Simulation summary

verbeekite (palladium diselenide) was studied in HSEsol, where its total magnetic moment per atom equals 0.0 μB/atom.
HfCoSi (space group Pnma) was studied in r2SCAN, where its rigidity modulus equals 106 GPa and its Young's modulus equals 265 GPa.
Cd2SrP2 (space group #164) was studied in r2SCAN+rVV10, where its density ρ equals 5.26 g/cm³, its formation energy ΔE_cp relative to the most competing phases equals -93 meV atom⁻¹ and its atomization energy per atom equals 3.09 eV per atom.
Mo4W3Nb2(109) surface (space group #139) was studied in r2SCAN, where its WF equals 4.6 eV.
Within r2SCAN+U+rVV10, Ni(NO3)2·2H2O (space group #14) is found to have a formation energy from the elements of -0.8 eV per atom.
Mg40Sr8Ge16B (space group #69) (spin-unpolarized) was studied in r2SCAN, where its theoretical E_g equals 0.0 eV.
Within r2SCAN, MgHf3N4 (space group Pm-3m) is found to have a minimum anti-site pair energy of 0.73 eV.
MgGa2GeN4 (space group I-42m) was studied in r2SCAN, where its cell volume per atom equals 12 A^3/atom.
Within r2SCAN, against HSE06's band edges, interstitial Be in Ca3Ta2O8 (space group I41/a) is found to have a donor ionization energy of 1.03 eV, an acceptor level above the VBM of 4.98 eV and a depth ΔE of the deepest defect level from the closer of E_c and E_v of 1.03 eV.
Within r2SCAN, against HSE06's band edges, P on Si's site in Si2ON2 (space group Cmc21) is found to have a donor ionization energy of 1.91 eV, an acceptor level above the VBM of 4.70 eV and a depth ΔE of the deepest defect level from the closer of E_c and E_v of 1.91 eV.
AcRh2In2 (space group P4/nmm) was studied in r2SCAN, where its cell volume per atom equals 23 A^3/atom.
Within HSE06, as a correction to r2SCAN+rVV10, B3 aluminum antimonide(110) surface is found to have an ionization energy (HSE06) of 5.16 eV and a HSE06 electron affinity of the most stable surface of 3.46 eV. When it is measured, the ionisation energy is 5.22 eV ((110) face) and the electron affinity is 3.65 eV (single crystal, (110) face, photoelectric threshold minus gap).
Within r2SCAN, AlNi4 (space group #123) is found to have a bulk modulus K of 205 GPa.
Within NEVPT2, magnesium perchlorate (space group #14) (ion: Ni2+, site: Mg) is found to have a d–d excitation energy to the ³T_2(F) state of nickel(II) of 0.77 eV, a ³T1(F) crystal-field transition energy of divalent nickel of 1.34 eV and a ligand-field excitation energy to the ³T_1(P) state of nickel(II) of 3.04 eV.
W3MoSe8 (space group P-6m2) was studied in r2SCAN+rVV10, where its density ρ equals 8.57 g/cm³, its formation energy ΔE_cp relative to the most competing phases equals 1 meV atom⁻¹ and its atomization energy per atom equals 5.05 eV per atom.
Within r2SCAN, lead(II) oxide (space group #129) is found to have a total magnetic moment per atom of 0.0 μB/atom.